Computed values

| compound | symmetry | case | lab value | theory | remark | result |
|---|---|---|---|---|---|---|
| Al3O8ScZn2 | R-3m | fixed Zn2ScGa3O8 cell | - | PBEsol | without LO-TO splitting | highest optical phonon frequency at Γ 654 1/cm |
| CaAlF6 | Fm-3m | - | - | HSE06 | - | lowest q = 0 optical phonon frequency ν_opt (minus sign if imaginary) 51.00 1/cm |
| BeSSeTe2Zn3 | Pmm2 | - | - | PBEsol | - | reciprocal of the direction-averaged inverse hole effective mass 0.251 m_e; G_Hill 30.96 GPa; Hill-averaged Young's modulus 79.60 GPa; maximum zone-centre vibrational frequency of the computational cell 483.4 1/cm; energy relative to the composition-weighted average of BeZn3SeTe3 and BeZn3SeS3 in their Pmm2 forms 33.22 meV/atom; Poisson's ratio (Hill) 0.285 |
| Cs2O | Fm-3m | - | Cs2O (R-3m): smallest direct gap 2.2 eV (powder, 4.2 K, optical absorption) | WC | - | theoretical minimum direct energy gap 1.903 eV |
| C5Si4Ti | I-4 | +1.2% (001) biaxial strain | - | r2SCAN | - | atomic volume 11.0 Å³ per atom |
| Bi2Cu2O2SSe | P4mm | - | - | PBEsol+D3(BJ) | - | CBM effective mass 0.23 m_e |
| Fe3Ta2V | R-3m | - | - | PBEsol | - | incompressibility 239 GPa |
| ZrV2GaN | Cmcm | - | - | vdW-DF-cx | - | theoretical band-gap energy 0.00 eV |
| AlF4Li | Cmmm | - | - | PET-MAD-S 1.6 (machine-learned potential) | - | mean κ_lat (T = 300 K) 9.891 W/mK; isotropic average of the lattice thermal conductivity tensor at 300 K in the absence of isotopic disorder 9.923 W/mK |
| Br2CoF2K2 | C2/m | (001) biaxial strain, ε∥ = +2%, ε⊥ = 0 | - | r2SCAN | doubtful: two programs disagree under PBEsol | energy difference ΔE with respect to the unstrained lattice 3.459 meV/atom |
| YLuAl2O6 | R-3 | - | - | PBEsol | - | elastic-constant Debye temperature TD 554.8 K |
| ordered In0.5Al0.5Si | P4/mmm | - | - | PBEsol | - | atomic volume 18.2 Å³ per atom |
| CuYTe2 | I-42d | - | - | SCAN+rVV10 | - | CBM effective mass 1.35 m_e |
| ordered AlP0.5As0.5 | P3m1 | - | - | PET-MAD-S 1.6 (machine-learned potential) | - | atomic volume 21.7 Å³ per atom |
| O4Os | I-42m | at a pressure of 4 GPa | - | rVV10 | - | lowest q = 0 optical phonon frequency ν_opt (minus sign if imaginary) 154.3 1/cm |
| ordered In0.25Al0.75P | Cm | - | - | r2SCAN | - | crystallographic density Dx 3.054 g/cc; mean nearest-neighbour (NN) spacing 2.384 angstrom; cell length a 13.09 angstrom; lattice constant b 3.945 angstrom; lattice parameter c 6.836 angstrom; interaxial angle β in the conventional cell 100.0 degrees |
| CoMnNi4 | Pmm2 | - | - | MACE-MPA-0 (machine-learned potential) | - | maximum zone-centre vibrational frequency of the computational cell 286.2 1/cm |
| Ag3AuHf2 | P4mm | - | - | PBEsol | - | theoretical band-gap energy 0.00 eV |
| AlCuO2 | I-42d | - | - | PBEsol | - | formation energy from the elements -1.89 eV atom⁻¹ |
| Cu4In3LaO8 | R-3m | - | - | TM | doubtful: it includes the strain energy of another functional's geometry | formation energy from the elements -1.40 eV atom⁻¹ |
| O4PbZr | I-4m2 | - | - | MS1 | doubtful: the cell and its end members may not have kept one structure | energy relative to the composition-weighted average of PbO2 and ZrO2 in their I41/amd forms 25.02 meV/atom |
| Heusler CuRh2Sn | Fm-3m | - | - | PET-OMAD-S (machine-learned potential) | without LO-TO splitting | highest optical phonon frequency at Γ 206 1/cm |
| SrHgSn | P63mc | +2% uniaxial strain along [0001], other dimensions held | - | HSE06 | - | density of electronic states g(E) within roughly 0.2 eV on either side of the Fermi level 0.096 states/eV per atom; energy difference ΔE with respect to the unstrained lattice 1.171 meV/atom; longitudinal stress in uniaxial tension (+) or compression (−) 0.559 GPa |
| ordered In0.75Ga0.25S | R3m | - | - | RS-DDH | - | theoretical band-gap energy 1.85 eV |